Calculations on trigonal GaBNAs in #156 with PBE+D4 yield a volume of 12.8 Å³ per atom.

With SevenNet-0 (machine-learned potential), we obtain for CsCl-type LaZn in Pm-3m a volume of 26.6 Å³ per atom. In experiments on it, the volume is 26.37 Å³/atom (diffraction).

Calculations on SnTiSi2O8 in Cmmm with HSEsol yield a calculated bandgap of 3.51 eV.

Calculations on cubic AgAl3 in #221 with PET-MAD-S 1.6 (machine-learned potential) yield a lowest optical-branch frequency at the BZ center (negative for an imaginary mode) of 119.1 cm-1.

With rev-vdW-DF2, we obtain for trigonal SnReS2Se2 in #156 ((0001) biaxial strain, ε_∥ = +1.5%, ε_⊥ = 0) an electronic DOS in a window of about ±0.2 eV centered on the Fermi energy of 0.471 states/eV per atom, a strain energy per atom of 5.329 meV/atom and an average in-plane stress (tensile positive) of 2.700 GPa.

With MS2, we obtain for MgCuO2 in P4mm (remark: doubtful) an electronic DOS in a window of about ±0.4 eV centered on the Fermi energy of 0.204 states/eV per atom.

Calculations on trigonal CoCuAl in #156 with PET-OMat-S (machine-learned potential) yield a volume of 12.4 Å³ per atom.

With r2SCAN, we obtain for tetragonal Fe2Pt3Ni3 in #115 an electronic DOS in a window of about ±0.2 eV centered on the Fermi energy of 0.570 states/eV per atom, a spin polarization near E_F of -53.07 % and a largest local magnetic moment (spin contribution) of 3.356 μB.

With r2SCAN, we obtain for Cs2LiNi3F12 in C2/m a largest local magnetic moment (spin contribution) of 0.920 μB.

With PET-OMat-S (machine-learned potential), we obtain for a 2D sheet of tin selenide (under an in-plane biaxial strain of +0.75%) a strain energy per atom of 1.194 meV/atom and an average in-plane stress (tensile positive) of 0.540 N/m.

With LDA, we obtain for rhombohedral In5Al2P2As5 in #160 a volume of 25.3 Å³ per atom.

With r²SCAN+D4, we obtain for rhombohedral rubidium hexafluoroarsenate in #148 an ε(0) of 4.4.

Calculations on rock-salt sodium fluoride in #225 with HSE06@PBE yield a calculated direct band gap of 8.245 eV. In experiments on it, the band gap is 11.5 eV.

Calculations on monoclinic Zr2TiMoSe8 in #10 (-1.5% [010] uniaxial strain) with PBE+D3(BJ) yield a strain energy per atom of 1.706 meV/atom and a longitudinal stress in uniaxial tension (+) or compression (−) of -1.583 GPa.

With PBEsol, we obtain for cubic Pb3SnO in #221 (remark: doubtful) an electronic DOS in a window of about ±0.2 eV centered on the Fermi energy of 0.211 states/eV per atom.

With PW91, we obtain for rutile titanium dioxide in #136 (-3% biaxial strain parallel to (001)) a lowest optical-branch frequency at the BZ center (negative for an imaginary mode) of 56.84 cm-1.